Calculated properties

| compound | symmetry | case | functional | remark | result | expt. |
|---|---|---|---|---|---|---|
| MgTe | F-43m, no. 216 | -1% uniaxial strain along [110] | r2SCAN meta-GGA | - | lowest optical phonon at the zone centre (negative if imaginary) 239.1 cm⁻¹; mean lattice thermal conductivity at 300 K 18.31 W/(m K); mean lattice thermal conductivity at 300 K with a single isotope of each element 19.39 W/(m K) | - |
| TaIr | P4/mmm | - | rMS-RPBEl | - | volume 16 Å³ per atom | TaIr (Pmma): volume 15.47 Å³/atom (diffraction) |
| YPd2Ge2 | I4/mmm, no. 139 | - | r2SCAN meta-GGA | - | volume 18 Å³ per atom | - |
| MgY2ZrN4 | I-42m, no. 121 | on the lattice of MgIn2ZrN4 | PBE0 | - | calculated smallest direct gap 3.982 eV | - |
| bismuthinite (Bi2S3) | - | -0.75% biaxial strain in the (100) plane | sX-LDA | - | calculated band gap 1.7 eV | unstrained Bi2S3 (orthorhombic, Pnma): band gap 1.3 eV |
| MgScCu | P-62m, no. 189 | - | MACE-MPA-0 (machine-learned potential) | without LO-TO splitting | highest zone-center phonon 271 cm⁻¹ | - |
| AlBN2 | P-4m2, no. 115 | +2% biaxial strain in the (001) plane | r2SCAN meta-GGA | - | lattice constant a 2.853 Å; lattice constant c 8.095 Å; density 3.316 g/cm³; mean distance to the nearest neighbour 1.730 Å; shortest distance from N to its first shell of neighbours 1.662 Å; longest distance from N to its first shell of neighbours 1.845 Å | - |
| Ti2RuSi2 | Immm, no. 71 | +0.8% biaxial strain in the (001) plane | r2SCAN meta-GGA | - | lowest optical phonon at the zone centre (negative if imaginary) 150.1 cm⁻¹ | - |
| SrNiTeO6 | P312 | - | WC | - | calculated smallest direct gap 1.230 eV | - |
| RhAsSe | Pca21, no. 29 | on the lattice of RhAsS | N12 | - | calculated band gap 0.9 eV | - |
| ordered Mg0.25Hg0.25Zn0.5Te | I-4, no. 82 | - | PET-OMat-S (machine-learned potential) | - | bulk modulus 37 GPa | - |
| Ba5Ta4O15 | P-3m1, no. 164 | +3% biaxial strain in the (0001) plane | r2SCAN meta-GGA | - | calculated smallest direct gap 3.451 eV | - |